First-principles data

We ran LDA on ScAgSe2 (space group R3m) (on the lattice of ScAgS2) and found that its theoretical band-gap energy is 0.18 eV. We ran vdW-DF-cx on ZrPtS4 (space group #10) (sheared by +4.5% between the [010] and [001] axes) and found that its theoretical band-gap energy is 0.35 eV. When NaScSe2O6 (space group Pnma) (+2.25% shear strain between [010] and [100]) is calculated with r²SCAN (remark: doubtful: the cells may differ in a second way, such as a distortion that only some of them made, so their differences needn't come from the stated change), the theoretical band-gap energy is 4.26 eV. In experiments on unstrained NaScSe2O6 (Pnma), the optical gap is 5.5 eV (298 K, UV-vis diffuse reflectance). When Na6AsPS4Se4 (space group #1) (+0.5% equibiaxial strain in (001)) is calculated with HSE06@PBE, the theoretical band-gap energy is 1.98 eV. We ran HSE06@PBE on Al2O3 (space group #160) (-0.75% equibiaxial strain in (0001)) and found that its theoretical band-gap energy is 6.21 eV. As measured, unstrained Al2O3 (phase not stated) has a band gap of 8.8 eV (direct). We ran PBE+D3(BJ) on ordered W0.5Mo0.5S2 (space group #187) (+2% equibiaxial strain in (0001)) and found that its theoretical band-gap energy is 0.57 eV. In experiments on unstrained W0.5Mo0.5S2 (alloy, P63/mmc), the band gap is 1.4 eV (photoluminescence at ambient conditions). We ran HSE06@PBE on ordered PbHf0.5Zr0.5O3 (space group #99) (+2% equibiaxial strain in (100)) and found that its theoretical band-gap energy is 3.28 eV. We ran PBE+D3(BJ) on trigonal Se (space group P3221) and found that its theoretical band-gap energy is 0.46 eV. When it is measured, the band gap is 1.8 eV (298 K). We ran GGA-PBEsol on Ga5P4As (space group R3m) (+1.6% uniaxial strain along [1-100]) and found that its theoretical band-gap energy is 1.09 eV. Experiment gives unstrained Ga5P4As (alloy, F-43m) a band gap of 2.2 eV (300 K). We ran HSE on Ga2AlAs2Sb (space group #119) (-0.5% equibiaxial strain in (001)) and found that its theoretical band-gap energy is 0.98 eV. We ran GW (G0W0 from PBE) on 2H-AgAlO2 and found that its theoretical band-gap energy is 2.77 eV. As measured, AgAlO2 (β, cristobalite type) has a band gap of 2.95 eV. When perovskite KZnF3 is calculated with GGA-PBEsol, the theoretical band-gap energy is 3.62 eV. When SnReS4 (space group P2/m) (at 4 GPa) is calculated with LDA, the theoretical band-gap energy is 0.00 eV. We ran GGA-PBE on Ru3Al (space group #225) (in the unit cell of Cu3Al) and found that its theoretical band-gap energy is 0.00 eV. We ran PBE0 on Sc5In2N7 (space group #12) (C2/m-ordered, unlike-pair fraction 48%) and found that its theoretical band-gap energy is 2.79 eV. When wurtzite GaP ((0001) plane strained biaxially by +1.5%, remaining dimensions unchanged) is calculated with PBE+D3, the theoretical band-gap energy is 1.11 eV. As measured, GaP (P63mc) has a band gap of 2.19 eV (nanostructure, film, 10 K, photoluminescence excitation).